1. zinc-blende InAs: HSEsol TO phonon at Γ 219 cm⁻¹; vs expt.: zone-centre TO phonon = 27.1 meV (300 K)
2. La10OSe14 (space group I41/acd): B3LYP lattice constant a 16.221 Å, lattice constant c 21.516 Å; vs expt.: a = 15.92, c = 21.065 Å (293 K, diffraction)